[r²SCAN] GeMnRh2 (space group I4/mmm): computed band gap = 0.00 eV
[r2SCAN+rVV10] KPtBe2 (space group R-3m): computed band gap = 0.00 eV
[HSE] AlBeInTe4 (space group I-4): computed band gap = 1.78 eV
[HSE] RbAuI3 (space group I4/mmm): computed band gap = 0.66 eV; vs experiment: RbAuI3 (distorted double perovskite, monoclinic, C2/m): band gap = 1.11 eV (powder absorption spectroscopy)
[HSEsol] CsLaS4Si (space group P212121): computed band gap = 3.82 eV
[HSE] CaPbSr (space group Pnma): computed band gap = 0.65 eV
[r2SCANh] BPS3 (space group R-3): computed band gap = 3.96 eV
[HSEsol] As2K2Zn (space group C2/c): computed band gap = 1.29 eV